Crystal; Symmetry; Case; Method; Remark; Result; measured
cubic HfAuGa; #216; +3% biaxial strain in (001), no Poisson relaxation; PBEsol0; -; calculated direct band gap 1.779 eV; -
antiperovskite Sc3AlC; Pm-3m; -; PET-OMAD-S (machine-learned potential); -; "GH 81.84 GPa; Young's modulus E in the Hill approximation 191.7 GPa; C11 217.5 GPa; C12 36.97 GPa; C44 76.65 GPa; VRH Poisson's ratio 0.171"; -
kesterite BeCu2SnS4; -; -; DFT-r2SCAN; -; V/N 18.4 A^3/atom; -
monoclinic MgSnPAs; #9; -; DFT (LDA); -; V/N 25.6 A^3/atom; -
La4Cu2O; I4/mmm; -; MACE-MPA-0 (machine-learned potential); -; V/N 25.6 A^3/atom; -
hexagonal Ti3Ag; #194; -; SCAN+rVV10; -; calculated Eg 0.00 eV; -
orthorhombic ordered In0.75Al0.25Sb0.25P0.75; #25; -; DFT-r2SCAN; -; "lattice parameter a 4.231 angstrom; b 8.387 angstrom; c lattice constant 5.972 angstrom; density 4.593 g/cm^3; avg. NN distance rNN 2.501 angstrom"; -
NiPt2Au9; C2/m; +3% biaxial strain in the (001) plane; DFT-PBEsol; -; calculated Eg 0.00 eV; -
hexagonal BaZnBO3F; #174; -; SevenNet-l3i5 (machine-learned potential); -; V/N 14.2 A^3/atom; volume = 13.59 Å³/atom (diffraction)
In2Al2AsSb3; Pmm2; -; DFT-HSE06; -; V/N 30.3 A^3/atom; -
cubic CaGeF6; #225; -; vdW-DF2; -; lowest optical phonon frequency at Γ (imaginary shown as negative) -49.52 cm⁻¹; -
orthorhombic Sr2CdO3; #44; +1.6% isotropic strain within the (001) plane; DFT-r2SCAN; -; V/N 16.1 A^3/atom; -
hexagonal TiN; #189; -; DFT-HSE06; without LO-TO splitting; ω_max(Γ) 764 cm⁻¹; -
orthorhombic Ca2PdNiZn; #44; +3% biaxial strain in (001), no Poisson relaxation; HSE12s; -; calculated Eg 0.00 eV; -
orthorhombic Au2AgZn; #65; -; SCAN+rVV10; -; V/N 16.1 A^3/atom; -
rhombohedral RbK2LaBr6; #146; +1% biaxial strain in (0001), no Poisson relaxation; DFT-PBEsol; -; "lowest optical phonon frequency at Γ (imaginary shown as negative) 35.81 cm⁻¹; average ε∞ 2.696; long-wavelength refractive index n∞ averaged over polarisation directions 1.642; extraordinary minus ordinary refractive index -0.004"; -